DFT results

| crystal | symmetry | system | method | remark | volume [Å³/atom] | experimental value |
|---|---|---|---|---|---|---|
| Sn4NbS6Se4 | P3m1 | - | rVV10 | - | 24.2 | - |
| C10H9N3 | P-1 | at 1 GPa | r²SCAN+D3(BJ) | - | 9.0 | C10H9N3 (P-1) at ambient pressure: volume 10.40 Å³/atom (200 K, diffraction) |
| IrU2C2 | I4/mmm | - | r²SCAN | doubtful | 15.3 | volume 15.12 Å³/atom (diffraction) |
| HfRh5 | Cmmm | -1.5% biaxial strain in the (100) plane | PBEsol | - | 14.3 | - |
| NbTaBi2O8 | P2/c | - | r²SCAN | - | 15.7 | - |
| lutetium tantalate | Cmc21 | under uniaxial strain of +2% in the [001] direction | PBEsol | - | 13.2 | unstrained LuTaO4 (P2/c): volume 11.92 Å³/atom (diffraction) |
| gallium antimonide | Pa-3 | - | r²SCAN | - | 26.5 | - |
| germanium tetrafluoride | C2/c | - | rVV10 | doubtful: two programs disagree under rVV10 | 14.3 | GeF4 (I-43m): volume 16.50 Å³/atom (diffraction) |